Formula, Symmetry, Case, expt., Method, Remark, Result
L12-ordered CrPt3, -, -, volume = 14.52 Å³/atom (diffraction), "PET-OMATPES (a learned potential that was trained on r²SCAN), at its own relaxed structure and not DFT's", -, atomic volume 14.8 Å³/atom
chalcopyrite copper aluminum diselenide, -, -, -, rev-vdW-DF2, -, formation energy per atom -0.64 eV/atom
β-gallium(III) oxide, -, on the r2SCAN structure, band gap = 4.7 eV (β), hybrid DFT (HSE06), -, theoretical electronic band gap 4.17 eV
double perovskite Sr2CaWO6, #14, on the r2SCAN structure, "optical gap = 3.6 eV (at room temperature, from the onset of optical absorption)", DD-RSH-CAM with spin-orbit coupling, -, theoretical smallest direct gap 6.04 eV
Li2SiO3, Cmc21, -, formation enthalpy = -1648.1 kJ/mol (298 K), r²SCAN+D4, -, formation energy per atom -2.77 eV/atom
RbFeMo2O8, P-3m1, -, RbFeMo2O8 (P-3): ordered moment = 3.9 μB (for Fe), revPBE+D3, D3 may have made this false, local spin moment on Fe 3.80 Bohr magnetons
scheelite calcium tungstate, -, -, "shear modulus = 37.23 GPa (tetragonal, 293 K, Hill average of measured adiabatic single-crystal elastic constants), Young's modulus = 96 GPa, Poisson's ratio = 0.299 (tetragonal, 293 K, Hill average of single-crystal elastic constants), C11 = 143 GPa (single crystal, 293 K), C12 = 63.501 GPa (single crystal), C13 = 50.4 GPa (single crystal, 293 K)", rVV10, -, orientation-averaged shear modulus G 37.4 GPa; E (polycrystalline average) 97.7 GPa; ν (polycrystalline) 0.307; single-crystal elastic constant C11 149 GPa; single-crystal elastic constant C12 65.5 GPa; single-crystal elastic constant C13 50.5 GPa
chalcopyrite zinc germanium phosphide, #122, -, -, hybrid DFT (HSE06), -, single-crystal elastic constant C33 133 GPa; single-crystal elastic constant C44 68.8 GPa; single-crystal elastic constant C66 67.0 GPa
CaNb2O6, Pbcn, on the r2SCAN+rVV10 structure, "refractive index = 2.19 (fersmite, at 589 nm, greatest principal value, natural mineral, about 6 wt% rare-earth oxides and 2 wt% TiO2)", DFT (r2SCAN), "of the electrons alone, at long wavelengths", optical index n 2.10; refractive index anisotropy (Δn) 0.117
cubic iron(II) disulfide, -, -, -, DFT (LDA), -, local spin moment on Fe 0.00 Bohr magnetons
Ba3 Cl1 O10 P3, #29, on the r2SCAN structure, -, HSE06 with spin-orbit coupling, -, theoretical electronic band gap 7.03 eV
calcite-type magnesium carbonate, -, -, "volume = 9.31 Å³/atom (297 K, diffraction)", "PET-MAD (a learned potential that was trained on r²SCAN), at its own relaxed structure and not DFT's", -, atomic volume 9.3 Å³/atom